DFT (r2SCAN) gives Pt5B2 (space group C2/c) a V/N of 13 A^3/atom.
DFT (r2SCAN) predicts that monoclinic Nb2BeGe (space group P2_1/m, monoclinic) has a V/N of 15 A^3/atom.
DFT (r2SCAN) predicts that tetragonal Pd6GaAl (space group P4/mmm, tetragonal) has a V/N of 15 A^3/atom.
r2SCAN+U predicts that CuSeO3 (space group P-1) has a V/N of 14 A^3/atom. Experiment gives it a volume of 13.20 Å³/atom (diffraction).
DFT (r2SCAN) gives tetragonal Fe3Ni12Pd (space group P4/mmm, tetragonal) a V/N of 11 A^3/atom.
DFT (r2SCAN) predicts that tetragonal La2Pt4In3Ge (space group P-4m2, tetragonal) has a V/N of 22 A^3/atom.
r2SCAN+rVV10 predicts that orthorhombic MnInZrTe3 (space group Cmcm, orthorhombic) has a V/N of 28 A^3/atom.
r2SCAN+rVV10 gives tetragonal Cs2MgSnS4 (space group I-4, tetragonal) a V/N of 31 A^3/atom.